hybrid DFT (HSE06) predicts that ScSF (space group Pnma) has a theoretical energy band gap of 3.15 eV.

DFT (r2SCAN) gives BaMgAsF (space group P4/nmm) a theoretical energy band gap of 1.96 eV.

r2SCAN-L predicts that perovskite LaLuO3 has a theoretical energy band gap of 4.33 eV. Experiment gives LaLuO3 (Pnma) an optical gap of 5.6 eV (perovskite).

DFT-PBEsol gives SrPt2In2 (space group I4/mmm) a theoretical energy band gap of 0.00 eV.

HSE06+D3(BJ) gives HfSSe (space group P3m1) a theoretical energy band gap of 0.84 eV.

DD-r2SCANH+SOC predicts that YSc3InN5 (space group Imm2) has a theoretical energy band gap of 1.68 eV.

AM05 gives FeGa2Al6 (space group P-62m) a theoretical energy band gap of 0.00 eV.

HISS+SOC gives ordered Ga0.625Al0.375Te0.125Se0.875 (space group P3m1) (-1.5% (0001) biaxial strain) a theoretical energy band gap of 0.72 eV.

DSH predicts that RbCdYF6 (space group P312) has a theoretical energy band gap of 11.50 eV.

HSEsol predicts that Pb2SnS2Se (space group P3m1) has a theoretical energy band gap of 0.28 eV.

r2SCAN+D3(BJ)-ATM gives K2ScSbTe3S (space group Pm) (uniaxial [001] strain of +1.2%) a theoretical energy band gap of 1.67 eV.

hybrid DFT (HSE06) predicts that LaAgCu4 (space group F-43m) has a theoretical energy band gap of 0.00 eV.

MS0 predicts that Sc2InN3 (space group Immm) (+3% [100] uniaxial strain, lateral dimensions fixed) has a theoretical energy band gap of 1.63 eV.

LAK gives Nb2TiAu2 (space group I4/mmm) a theoretical energy band gap of 0.00 eV.

MS1 predicts that HfNb2C3 (space group P-3m1) has a theoretical energy band gap of 0.00 eV.

hybrid DFT (HSE06) predicts that SrAlInSnO6 (space group R3) has a theoretical energy band gap of 3.74 eV.

DD-r2SCANH predicts that Ra2AsI (space group R-3m) has a theoretical energy band gap of 2.46 eV.

PBEsol+SOC gives Th3P4 (space group R-3m) a theoretical energy band gap of 0.00 eV. As measured, Th3P4 (I-43d) has a band gap of 0.44 eV (experimental value quoted from Schoenes et al.).

evGW0@PBEsol gives Al5AsSb4 (space group I-4) a theoretical energy band gap of 1.67 eV.

DFT (r2SCAN) gives ordered Cd0.75Hg0.25SnS (space group Cm) (uniaxial [001] strain of -1%) a theoretical energy band gap of 0.00 eV.

hybrid DFT (HSE06) predicts that HfSeH2 (space group R3m) has a theoretical energy band gap of 1.14 eV.

HSE06+D3(BJ) gives ordered GaSe0.5S0.5 (space group P3m1) (uniaxial [1-100] strain of +1%) a theoretical energy band gap of 1.91 eV.

v2-sregTM predicts that Mo2ZrS3Te3 (space group P3m1) has a theoretical energy band gap of 0.00 eV.

hybrid DFT (HSE06) gives AgCuMgSnTe4 (space group I-4) (-1% uniaxial strain along [001]) a theoretical energy band gap of 0.92 eV.

BEEF-vdW predicts that ordered InP0.8Sb0.2 (space group I-4m2) has a theoretical energy band gap of 0.00 eV.

r2SCAN+rVV10 predicts that KCoO2 (space group P4/nmm) (+2% (001) biaxial strain) (remark: not the ground state) has a theoretical energy band gap of 1.00 eV.

DFT (LDA) gives BeHgSn2As4 (space group I-42m) a theoretical energy band gap of 0.00 eV.

DFT (r2SCAN) predicts that NiAuBi3 (space group P21/m) (+4.5% shear strain between [010] and [001]) has a theoretical energy band gap of 0.00 eV.

r2SCAN0 predicts that InGaZnO4 (space group R3m) (under biaxial strain of -3% in the (0001) plane, other dimensions fixed) has a theoretical energy band gap of 4.26 eV. Experimentally, unstrained InGaZnO4 (R-3m) has a band gap of 3.27 eV (powder, optical gap).

hybrid DFT (HSE06) predicts that MgHfO3 (space group R3c) has a theoretical energy band gap of 6.92 eV.

hybrid DFT (HSE06) gives Al5C3N (space group P6_3mc) (+3% (10-10) biaxial strain) a theoretical energy band gap of 1.29 eV. When unstrained Al5C3N (alloy, P63/mmc) is measured, the band gap is 2.2 eV.

hybrid DFT (HSE06) predicts that vacancy-ordered double perovskite Cs2PtBr6 (space group Fm-3m) has a theoretical energy band gap of 2.39 eV. Experiment gives it an optical gap of 1.88 eV (powder).